Computed values

Compound; Space group; Case; Functional; Result; observed
tetragonal sodium indium bromide (NaInBr₄); I4̄, tetragonal; -; GGA-PBEsol; "elastic constant C11 3.78 GPa; elastic constant C12 5.01 GPa; elastic constant C13 3.20 GPa; elastic constant C33 3.52 GPa; elastic constant C44 2.23 GPa"; -
tetragonal lanthanum palladium manganese germanide (LaPdMnGe₂); I4̄m2, tetragonal; (110)-plane biaxial strain: -1%; AM05+SOC; "density of states within about 0.2 eV of the Fermi level 0.494 states/eV per atom; largest spin moment on one atom 3.438 μB; largest orbital moment on one atom, in size 0.013 μB"; -
tetragonal intermetallic MgNbCo₂; P4/mmm, tetragonal; at the lattice parameters of MgNbPt₂; HSE06; lowest optical phonon at the zone centre (negative if imaginary) 71.59 cm⁻¹; -
In2Ga2BAs5; I-4m2; -; HSE06; calculated band gap 0.62 eV; -
hexagonal intermetallic ScAgGa; P6̄m2, hexagonal; -; GGA-PBEsol; formation energy -0.49 eV per atom; -
hexagonal titanium nitride (TiN); P6̄2m, hexagonal; -; HISS; lowest optical phonon at the zone centre (negative if imaginary) 173.5 cm⁻¹; -
cubic intermetallic SrLaAuGa; F4̄3m, cubic; -; MS-PBEl; formation energy -0.58 eV per atom; -
bct Si; I4/mmm, tetragonal; -; WC; volume 21.5 Å³ per atom; Si (Fd-3m): volume 20.02 Å³/atom (diffraction)